Crystal, Symmetry, System, experiment, Theory, Result
FeSe2, C2/m, -, -, PBEsol+DMFT, largest long-lived d-shell local moment in the paramagnetic state 0.166 μB; instantaneous d-shell moment (maximum over sites) 1.553 μB
C40 TiSi2, P6222, at 4.5 GPa, TiSi2 (Fddd) at ambient pressure: volume = 14.14 Å³/atom (diffraction), hybrid DFT (HSE06), mean atomic volume 13.5 Å3/atom
MnAuSe4, P2/m, spins parallel, -, hybrid DFT (HSE06), largest on-site spin moment 3.705 μB
Mo2NbW5, Cmmm, on the lattice of Ta2NbW5, -, PET-MAD-S 1.6 (machine-learned potential), bulk modulus K 188 GPa